{"formula": "Ga3N2P", "sg": "I-4m2, no. 119", "xc": "HISS", "calculated minimum vertical band gap [eV]": 1.480}
{"formula": "AlPS4", "sg": "I-4, no. 82", "xc": "M11", "calculated minimum vertical band gap [eV]": 8.609}
{"formula": "BaScS2F", "sg": "P4/mmm", "xc": "r2SCAN0+SOC", "calculated minimum vertical band gap [eV]": 3.524}
{"formula": "AsRbS2", "sg": "Cc, no. 9", "case": "+2% (010) biaxial strain", "xc": "M06-SX", "calculated minimum vertical band gap [eV]": 3.108}
{"formula": "ordered Mg0.5Zn0.5S", "sg": "P-4m2, no. 115", "case": "+2% equibiaxial strain in (001), other strain components zero", "xc": "HSE06", "calculated minimum vertical band gap [eV]": 3.482}
{"formula": "CdSb2", "sg": "I4122, no. 98", "xc": "TM", "remark": "doubtful: the gap is so narrow that the bands may be crossed or inverted", "calculated minimum vertical band gap [eV]": 0.452}
{"formula": "chalcopyrite AgAlS2", "case": "-1.2% (001) biaxial strain", "experiment": "unstrained AgAlS2 (chalcopyrite, I-42d): band gap 3.13 eV", "xc": "PBEsol+D3(BJ)", "calculated minimum vertical band gap [eV]": 2.092}
{"formula": "ordered Cd0.75Zn0.25O", "sg": "P-43m, no. 215", "case": "+1% equibiaxial strain in (110), other strain components zero", "experiment": "unstrained Cd0.75Zn0.25O (alloy, Fm-3m): optical gap 2.8 eV", "xc": "HISS", "calculated minimum vertical band gap [eV]": 2.006, "E(ε) − E(0) [meV per atom]": 2.515, "average in-plane stress (tensile positive) [GPa]": 2.664}
{"formula": "Pt2S3Se3Ti", "sg": "P3m1, no. 156", "case": "-3% (0001) biaxial strain", "xc": "HSE06+D3(BJ)", "remark": "doubtful", "calculated minimum vertical band gap [eV]": 0.881}
{"formula": "K2ZrBr5I", "sg": "I4mm", "xc": "TASK", "calculated minimum vertical band gap [eV]": 3.375}
{"formula": "NaCuF2", "sg": "R-3m", "xc": "GW (G₀W₀@HSE06)", "calculated minimum vertical band gap [eV]": 5.987}
{"formula": "rutile O2Sn", "sg": "P42/mnm, no. 136", "experiment": "band gap 3.5 eV (n-type electrode)", "xc": "DSH", "calculated minimum vertical band gap [eV]": 4.104}